Simulation summary

| formula | space group | system | method | remark | result | experiment |
|---|---|---|---|---|---|---|
| B3C26N3 | R3m | - | HSE | - | computed band gap 0.59 eV | - |
| CsLuScTe₂Th | P4mm, no. 99 | - | r²SCAN | - | net magnetic moment 0.00 μB per atom | - |
| cadmium cyanamide | R3̄m, no. 166 | - | HSE | - | computed band gap 3.63 eV | - |
| (101̄0) Mg₅O₈Ti₃ surface | P6̄m2, no. 187 | - | r²SCAN | may be polar | surface energy 1.52 J/m² | - |
| Ba₂GaLuO₃Sn | P4/nmm, no. 129 | - | r²SCAN | - | volume 20.8 Å³ per atom | - |
| HfZrO4 | P-1 | - | r²SCAN, of the electrons alone, at long wavelengths | - | birefringence 0.091; refractive index 2.168 | - |
| (100) AlNaSe₂ surface | Pna2₁, no. 33 | - | r²SCAN | - | ionization potential 5.59 eV | - |
| CuMgZn | Imma, no. 74 | - | r²SCAN | - | formation energy -0.21 eV per atom | - |
| CaH₆N₂O₆P₂ | P3̄, no. 147 | - | r²SCAN+rVV10 | - | formation energy -1.68 eV per atom | - |
| (110) Sb₃Se₃Te surface | I4̄3m, no. 217 | - | r²SCAN+rVV10 | - | work function 4.08 eV | - |
| Ag₂Te₄W | I4̄2m, no. 121 | - | HSE06 with spin-orbit coupling | - | excess of the least direct gap over the band gap by HSE06 with spin-orbit coupling 0.31 eV; narrowing of HSE06's band gap by spin-orbit coupling 0.13 eV | - |
| zinc metatitanate | Imma, no. 74 | - | PBE0 | - | formation energy -2.56 eV per atom | ZnTiO3 (R-3): formation enthalpy -309.1 kcal/mol, or -2.681 eV/atom (298 K) |
| (001) copper(II) chromate surface | P1̄, no. 2 | - | r²SCAN+U+rVV10 | - | ionization potential 8.16 eV | - |
| BaCu₅Si₃ | Cmcm, no. 63 | - | r²SCAN | - | net magnetic moment 0.00 μB per atom | - |
| Zr7Ni8Sn4Sb4 | I-4m2 | - | r²SCAN+rVV10 | - | shear modulus 75 GPa; Young's modulus 187 GPa | - |
| Al₃CaHfO₁₂ScY₂ | Ibca, no. 73 | - | r²SCAN | - | net magnetic moment 0.00 μB per atom | - |
| B2 rubidium bromide | - | - | GGA-PBEsol | - | volume 33.8 Å³ per atom | RbBr (Fm-3m): volume 40.65 Å³/atom (diffraction) |
| NaCa12Sn4SbTe18 | Cm | (100) surface | r²SCAN | - | surface energy 0.31 J/m² | - |
| Lu8O11 | P-1 | - | HSE | - | computed band gap 1.29 eV | - |
| Be₃O₄Zn | I4̄2m, no. 121 | ion: O, by: vacancy, directions: 1 | a learned potential (on structures that it relaxed and DFT didn't) | - | migration barrier for O by vacancies along the easiest path, by a learned potential 1.15 eV | - |
| SSeSn | F4̄3m, no. 216 | - | r²SCAN+rVV10 | - | net magnetic moment 0.00 μB per atom | - |
| AsNiPa | P6̄m2, no. 187 | - | r²SCAN | - | bulk modulus 153 GPa | - |
| B₂CaMnO₆ | R3̄, no. 148 | - | HSE | - | computed least direct gap 4.00 eV; density 3.53 g/cm³; energy above competing phases 25 meV/atom | - |
| ZrGeO4 | I41/a | - | r²SCAN | - | density 6.02 g/cm³; energy above competing phases -15 meV/atom; cohesive energy 6.29 eV/atom | - |
| BiLaO₃ | C2/m, no. 12 | - | r²SCAN+U | - | density 7.29 g/cm³; energy above competing phases 31 meV/atom | - |
| N₂O₂Si₅ | P2₁, no. 4 | - | HSE | - | computed least direct gap 2.70 eV | - |
| EuIn11Ge6Te35I | P1 | - | HSE | - | computed band gap 1.34 eV | - |
| Cd₁₅In₃N₁₉Zr₃₆ | P3m1, no. 156 | neutral N vacancy defect | r²SCAN | - | change of the net moment by a vacancy 0.00 μB | - |
| (010) Cs₂Hg₂MgTe₄ surface | Ibam, no. 72 | - | r²SCAN | - | surface energy 0.12 J/m² | - |
| GeNb₃S₆ | R3̄c, no. 167 | - | r²SCAN+rVV10 | - | computed band gap 0.00 eV | - |
| MgZr2O5 | Cmcm | - | r²SCAN | - | volume 13.5 Å³ per atom | - |
| DyKS₂ | R3̄m, no. 166 | P-on-S substitution | r²SCAN, against HSE06's band edges | 4f levels left out | defect's donor level, below the conduction-band bottom 2.50 eV; dopant acceptor level above the valence-band top 1.31 eV; defect's deepest level, from the nearer band edge 1.31 eV | - |